Simulation summary

## YCa3NP2 (Immm)
HSE06 results
calculated band gap: 1.34 eV

## BaNb6O16 (barium niobium oxide) (Amm2)
PBEsol results
calculated band gap: 1.72 eV

## La2TaNbO8 (lanthanum tantalum niobium oxide) (C2), -0.8% biaxial strain in the (100) plane
GW (G0W0@HSE06) results
calculated band gap: 5.93 eV

## Al4Ga2P3Sb3 (P-4m2), -1.2% biaxial strain in the (001) plane
PBEsol results
calculated band gap: 0.40 eV

## TeAsI (P21/m)
GW (G0W0@r2SCAN) results
calculated band gap: 1.43 eV

## Ru5Co2Ni5 intermetallic (C2/m), on the lattice of Fe5Co2Ni5
r2SCAN results
calculated band gap: 0.00 eV

## C7H5Br2NO2 (P-1), at 3 GPa
DD-RSH-CAM results
calculated band gap: 4.71 eV

## Sn2SeTe (Cm), -0.5% uniaxial strain along [100]
HSE06 results
calculated band gap: 0.73 eV

## LaAgInGa2 intermetallic (Imm2)
r2SCAN results
calculated band gap: 0.00 eV

## ScInTe3 (scandium indium telluride) (Cmc21), -1.5% uniaxial strain along [100]
M08-HX results
calculated band gap: 3.54 eV

## AlGaBP3 (Cm)
evGW@r2SCAN results
calculated band gap: 1.87 eV

## CdSc2SnO6 (cadmium scandium tin oxide) (R3), +0.5% uniaxial strain along [0001]
AM05 results
calculated band gap: 2.65 eV

## C5H5ClIN (P21/m)
MGGAC results
calculated band gap: 2.68 eV

## In4P3Bi (I-42m)
HSE06 results
calculated band gap: 0.48 eV

## Sc4As3P (Pm-3m)
HSE06 results
calculated band gap: 0.00 eV

## ZnCdSSe (P63mc), -1% biaxial strain in the (10-10) plane
r2SCAN0 results
calculated band gap: 3.18 eV
expt.: Cd0.5Zn0.5S0.5Se0.5 (wurtzite, P63mc): band gap = 2.45 eV (film, 300 K, optical transmission)

## MgZn3W4O16 (magnesium zinc tungsten oxide) (C2)
PBEsol results
calculated band gap: 2.95 eV

## AlGa3O6 (aluminum gallium oxide) (R3), +2% biaxial strain in the (0001) plane
HSE06@PBE results
calculated band gap: 4.70 eV
expt.: Al0.5Ga1.5O3 (alloy, monoclinic beta, C2/m): band gap = 5.15 eV (film, XPS energy loss onset)

## NbS2 (R-3m), +1.2% biaxial strain in the (0001) plane
HSE12s results
calculated band gap: 0.00 eV
expt.: unstrained NbS2 (P63/mmc): band gap = 0 eV (a metal, no gap)

## Na3BrI2 (Cm), P1 order
DD-RSH-CAM results
calculated band gap: 6.45 eV

## Pd3Cu2In2 (R-3m), -1% biaxial strain in the (0001) plane
HSEsol results
calculated band gap: 0.00 eV

## δ-VPO5, +1% uniaxial strain along [001]
PBEsol results
calculated band gap: 1.81 eV

## InGa4PSb4 (I-4), on the lattice of InAl4PSb4
evGW0@r2SCAN results
calculated band gap: 0.96 eV

## Ti4CN3 (Cmmm)
LDA results
calculated band gap: 0.00 eV

## Ge5S2Se2Te (C2/m)
PBEsol results
calculated band gap: 0.00 eV

## Ge2PbS3 (P-3m1)
LDA results
remark: doubtful: the gap is so narrow that the bands may be crossed or inverted
calculated band gap: 0.03 eV

## Rb3ClBr2 (P-3m1), on the lattice of Cs3ClBr2
HSE06 results
calculated band gap: 5.08 eV

## C26H26Br2N2Te3 (P-1)
MS0 results
calculated band gap: 0.90 eV

## Pb4SnS4Te (I4mm), +1% uniaxial strain along [100], other dimensions held
MS0 results
calculated band gap: 0.65 eV

## FeCoPt2Ni2 (P-6m2)
PBEsol+DMFT results
calculated band gap: 0.00 eV

## SnTa4C2As (P-6m2), +2.4% biaxial strain in the (0001) plane
r2SCAN-L results
calculated band gap: 0.00 eV

## Fe2NiZnC (P4/mmm)
r2SCAN results
calculated band gap: 0.00 eV